CsBi6NiGe4Te18 in P-3m1 was studied in r²SCAN+rVV10, where its net magnetization equals 0.0 Bohr magnetons per atom.
VMnCo2 in Fm-3m was studied in r2SCAN meta-GGA, where its root-mean-square Fermi speed ⟨v_F²⟩^(1/2) equals 3.19 10⁵ m/s, its a-axis plasma frequency equals 3.84 eV, its b-axis plasma frequency equals 3.84 eV and its c-axis plasma frequency equals 3.84 eV.
HgTe2 in P3221, trigonal was studied in HSEsol, where its calculated Eg^dir equals 1.44 eV, its density equals 8.05 g/cm^3 and its ΔE vs. competing phases equals 70 meV atom⁻¹.
NbZn4Li3Se4S4 in P-4, tetragonal was studied in r2SCAN meta-GGA, where its bulk modulus K equals 45 GPa.
Within DFT (PBEsol), PtAg in P-6m2 is found to have a bulk modulus K of 198 GPa.
Within r2SCAN meta-GGA, a (210)-oriented surface of Ta2AgLaO7 in P4122, tetragonal is found to have a surface energy γ of 1.3 J m⁻².
Bi2Au5Sb4 in P-3m1, trigonal was studied in DFT-LDA, where its net magnetization equals 0.0 Bohr magnetons per atom.
Within r2SCAN meta-GGA, Mo4Ba5SbO8F21 in P1, triclinic is found to have a net magnetization of 0.0 Bohr magnetons per atom.
Bi2Te3O12 in P-3m1 was studied in r2SCAN meta-GGA, where its V/N equals 17 A^3/atom.
ThMg2Ca2Ge3O12 in I-42d, tetragonal was studied in a hybrid's calculation of manganese's light (HSE06 ΔSCF on r²SCAN+U's structure, scaled to measurement), where its Mn²⁺ emission energy equals 1.77 eV.
Within r2SCAN meta-GGA, OsTl2O5 in Pnma, orthorhombic is found to have a net magnetization of 0.0 Bohr magnetons per atom.
Ti7Cl16 in P21/c was studied in r²SCAN+U, where its maximum local magnetic moment equals 1.56 Bohr magnetons and its magnetization equals 0.00 T.
Li2Si6O13 in P21/c was studied in HSE06 hybrid DFT, where its calculated bandgap energy equals 7.2 eV.
Mg2Sn2As3P in C2 was studied in HSE06 hybrid DFT, where its calculated Eg^dir equals 1.49 eV and its calculated band gap in the presence of spin-orbit coupling equals 1.42 eV.
Within G₀W₀@r²SCAN, with r²SCAN's spin-orbit correction, Al2GaN3 in Cmc21, orthorhombic (wavelength: 213, thickness: 1000, diameter: 30, bias: 2, gap: G0W0, bands: semilocal) is found to have a calculated photodiode band gap of 5.36 eV.
ordered Ge0.75Si0.25 in I-42d, tetragonal was studied in HSE06 hybrid DFT, where its net magnetization equals 0.0 Bohr magnetons per atom.